Ag3BiO3 (I41): theory against experiment

Volume
- calculated, DFT (r2SCAN): 15.98 Å³/atom
- lab: 15.83 Å³/atom (diffraction)